Task: estimate the PBEsol result for CsLiS (space group P6<sub>3</sub>/mmc, #194).
Answer: theoretical band gap 2.32 eV

Task: estimate the PBEsol result for a neutral Va<sub>O</sub> center (next to 2 Nb and 1 V) in VNbO<sub>4</sub> (space group P2<sub>1</sub>/c, #14) (36-atom cell).
Answer: mean outward relaxation of the nearest neighbours around the defect -0.024 Å and displacement d<sub>max</sub> of the most displaced host atom 0.128 Å

Q: What does PBE give for K<sub>4</sub>BiSbO<sub>5</sub> (space group Amm2, #38)?
A: The ΔE<sub>f</sub> is -1.35 eV per atom.

Task: estimate the PBEsol result for a Ni<sub>Fe</sub> center in L21 Co<sub>2</sub>FeSi (1 in 8) (remark: doubtful).
Answer: electronic DOS in a window of about ±0.4 eV centered on the Fermi energy 0.801 states/eV per atom and spin polarisation near the Fermi level -44.54 %

Measurements on Se (P3121) find a band gap of 1.79 eV.
Task: estimate the r2SCAN+D3(BJ) result for Se (space group P3121).
Answer: theoretical band gap 0.67 eV

Task: estimate the MACE-MPA-0+D3(BJ) (machine-learned potential) result for Ga<sub>2</sub>Al<sub>2</sub>SiO<sub>8</sub> (space group C2/m, #12) (remark: without LO-TO splitting).
Answer: highest Γ-point phonon frequency 846 cm-1

Task: estimate the PBE result for the (101) face of Bi<sub>2</sub>O<sub>2</sub>S (space group I4/mmm, #139) (11.1 Å film).
Answer: ionization potential 4.78 eV

Task: estimate the HSE06 result for K<sub>4</sub>BePAs (space group R3m, #160).
Answer: theoretical band gap 1.64 eV

Task: estimate the PBE result for ZrTiSi<sub>4</sub> (space group F222, #22).
Answer: electronic DOS in a window of about ±0.2 eV centered on the Fermi energy 0.358 states/eV per atom

Q: What does PBEsol give for the (001) face of Co<sub>2</sub>Cu<sub>3</sub> (space group Immm, #71) (18.4 Å film)?
A: The specific surface energy is 2.00 J m⁻².

In experiments on bulk WMoSe4 (alloy, P63/mmc), the smallest direct gap is 1.6 eV (80 K, reflectance).
Q: What does HSE06@PBE give for a 2D sheet of WMoSe<sub>4</sub> (space group Pm, #6) (1 layer)?
A: The theoretical smallest direct gap is 2.055 eV.

Task: estimate the PBE result for the (111) face of vacancy-ordered double perovskite Cs<sub>2</sub>TeCl<sub>6</sub> (space group Fm-3m, #225) (6.0 Å film).
Answer: specific surface energy 0.07 J m⁻²

As measured, Co (Fm-3m) has a mean surface energy of 2.282 J/m² (high temperature, near melting point).
Task: estimate the PBEsol result for the (001) face of Co (space group Fd-3m, #227) (4.3 Å film) (remark: doubtful: it includes the strain energy of another functional's geometry).
Answer: specific surface energy 3.66 J m⁻²

Q: What does r²SCAN give for HCdOCl (space group P63mc)?
A: The theoretical widest band gap in the vicinity of the Fermi level is 3.165 eV and the theoretical highest occupied to lowest unoccupied eigenvalue gap is 3.165 eV.

Q: What does LDA give for Sb<sub>4</sub>SeS<sub>3</sub>Te<sub>2</sub> (space group Pm, #6) (remark: doubtful: it includes the strain energy of another functional's geometry)?
A: The ΔE<sub>f</sub> is -0.20 eV per atom.

Q: What does SevenNet-l3i5 (machine-learned potential) give for the (010) face of Ba<sub>2</sub>Bi<sub>2</sub>O<sub>2</sub>Se<sub>3</sub> (space group C2/m, #12) (8.3 Å film)?
A: The specific surface energy is 0.39 J m⁻².

Task: estimate the PBE result for the (10-10) surface of NiFe (space group R-3m) (5.8 Å film).
Answer: specific surface energy 2.22 J m⁻²

Task: estimate the RPBE result for the (10-10) face of Mn<sub>3</sub>Ir (space group P6<sub>3</sub>/mmc, #194) (8.9 Å film) (remark: doubtful).
Answer: electronic DOS in a window of about ±0.2 eV centered on the Fermi energy 1.002 states/eV per atom

Task: estimate the HSE06@PBE result for a 2D sheet of CdGeBr<sub>6</sub> (space group R3, #146) (1 layer).
Answer: theoretical smallest direct gap 2.614 eV

Task: estimate the SCAN result for a Te<sub>I</sub> center in Na<sub>3</sub>Cl<sub>2</sub>I (space group P-3m1, #164) (1 in 4).
Answer: maximum local spin moment 0.438 Bohr magnetons

Q: What does rSCAN give for CoSi (space group Pnma)?
A: The electronic DOS in a window of about ±0.4 eV centered on the Fermi energy is 0.481 states/eV per atom.

When Mn3IrN (Pm-3m) is measured, the volume is 11.98 Å³/atom (diffraction).
Q: What does PBE give for Mn<sub>3</sub>IrN (space group R-3m, #166) (remark: not the ground state)?
A: The cell volume per atom is 11.9 Å³ per atom.

As measured, TiO2 (rutile, P42/mnm) has an electron affinity of 4 eV (single crystal, vacuum-reduced n-type, derived using Au work function 4.9 eV, Au Schottky barrier height).
Task: estimate the PBE result for the (110) face of rutile (TiO<sub>2</sub>) (6.5 Å film).
Answer: EA 5.02 eV

Task: estimate the LDA result for the (11-20) face of TlPb (space group R-3m, #166) (5.1 Å film).
Answer: mean NN distance 3.279 Å, height difference between the highest and lowest nuclei in the film 3.375 Å and shortest interatomic contact 3.128 Å